Computed values

When Pd$_{3}$Se$_{4}$ (space group C2/m) is calculated with hybrid DFT (HSE06), the calculated band gap is 0.00 eV.
Experimentally, N2 (Pa-3) has an optical gap of 8.5 eV (film, 6 K, VUV absorption). When alpha-nitrogen (space group Pa-3) is calculated with HSE06+D3, the calculated band gap is 9.57 eV.
When TiPd$_{2}$ (space group I4/mmm) (+3% [100] uniaxial strain) is calculated with HSE12s, the calculated band gap is 0.00 eV.
When TaW$_{3}$Se$_{8}$ (space group P-6m2) (+1.6% (0001) biaxial strain) is calculated with r2SCAN+rVV10, the calculated band gap is 0.00 eV.
When MoRu$_{2}$Zn (space group Fm-3m) is calculated with HSEsol, the calculated band gap is 0.00 eV.
When Cd3Zn4SSe6 (space group Cm) (+1.5% uniaxial strain along [010], other dimensions held) is calculated with BLYP, the calculated band gap is 0.96 eV.
When BaCa$_{3}$Rh$_{6}$Cu$_{2}$ (space group R3m) (fixed BaCa$_{3}$Pt$_{6}$Cu$_{2}$ cell) is calculated with hybrid DFT (HSE06), the calculated band gap is 0.00 eV.
We ran DFT (LDA) on Sr$_{4}$PbS$_{5}$ (space group I4/m) and found that its calculated band gap is 2.27 eV.
Experimentally, Gd2O3 (Ia-3) has a band gap of 5.5 eV. When hexagonal gadolinia (space group P-3m1) is calculated with PBE0 (remark: doubtful: the k-points may have missed a band edge, or a crossing of bands), the calculated band gap is 6.31 eV.
When Hf5ZrZn2O2 (space group Amm2) (at 16 GPa) is calculated with hybrid DFT (HSE06), the calculated band gap is 0.00 eV.
When Ba$_{3}$Sn$_{5}$ (space group Cmcm) (+1% (001) biaxial strain) is calculated with DFT (r2SCAN), the calculated band gap is 0.00 eV.
When C6H8Cl6Cu2N4 (space group P-1) (-0.8% biaxial strain in the (001) plane) is calculated with PBEsol+DMFT (remark: not the ground state), the calculated band gap is 0.00 eV.